DFT results

When monoclinic ordered NiSi0.25Ge0.75 in Pm, No. 6 is calculated with DFT (PBE) (remark: doubtful: it includes the strain energy of another functional's geometry), the formation energy from the elements is -0.34 eV per atom. We ran GLLB-SC on orthorhombic SnGeSSe in Pmc2_1, No. 26 (uniaxially strained by +1.5% along [001]) and found that its computed band gap is 1.43 eV. When orthorhombic MgCoAu in Amm2, No. 38 (under 5 GPa) is calculated with DFT (PBE), the volume per atom is 15.0 A^3/atom. We ran rev-vdW-DF2 on rhombohedral zinc tin trioxide (ZnSnO3) in R3m, No. 160 (+2.4% biaxial strain parallel to (0001), zero out-of-plane strain) and found that its ⟨dNN⟩ is 2.086 Å, its d_min(O–first shell) is 2.071 Å and its maximum first-shell O–neighbour separation r_max is 2.307 Å. We ran PBEsol+D3 on orthorhombic Al2SiO5 in Cmcm, No. 63 (remark: doubtful: it includes the strain energy of another functional's geometry) and found that its relative energy E_rel (reference: Pnnm structure) is 53.76 meV per atom. We ran PBE+D3+U on trigonal CuSbCl2I2 in P3m1, No. 156 (under 3 GPa) and found that its volume per atom is 25.8 A^3/atom. When monoclinic PbGe3Se4 in Cm, No. 8 (+2% isotropic strain within the (010) plane) is calculated with DFT (PBE), the volume per atom is 26.4 A^3/atom. We ran GW (G0W0@PBEsol) on cubic Na3OCl in Pm-3m, No. 221 and found that its computed band gap is 4.41 eV. When rhombohedral Zr2CN in R-3m, No. 166 is calculated with PET-MAD-S 1.6 (machine-learned potential), the formation energy from the elements is -1.59 eV per atom. We ran HSE06@PBE on a sheet of Bi3SbSe6 and found that its computed band gap is 1.20 eV. When orthorhombic Fe2Ni2O in Cmmm, No. 65 is calculated with DFT (PBEsol), the DOS within ~0.2 eV of EF is 0.699 states/eV per atom, the spin polarization around the Fermi energy is -52.41 % and the maximum spin magnetic moment on a single atom is 2.896 μ_B. We ran DFT (PBEsol) on YScN2 in C2/m (+1.6% uniaxial strain along [100], other dimensions held) and found that its ⟨dNN⟩ is 2.293 Å, its d_min(Y–first shell) is 2.323 Å and its maximum first-shell Y–neighbour separation r_max is 2.431 Å. We ran DFT (PBE) on tetragonal BaCaMn2O6 in P4/mmm, No. 123 (+1.5% isotropic strain within the (001) plane) (remark: not the ground state) and found that its volume per atom is 11.7 A^3/atom. We ran DFT (r2SCAN) on TiVSn2S8 in C2/m (remark: doubtful: it includes the strain energy of another functional's geometry) and found that its formation energy from the elements is -0.81 eV per atom. We ran DFT (PBEsol) on HfN in P-6m2 and found that its volume per atom is 11.6 A^3/atom. In experiments on HfN (Fm-3m), the volume is 11.53 Å³/atom (diffraction). We ran PET-OMat-S (machine-learned potential) on tetragonal Mn6Mg2CN in P4/mmm, No. 123 (remark: without LO-TO splitting) and found that its maximum zone-center phonon frequency (no LO-TO splitting) is 652 cm^-1.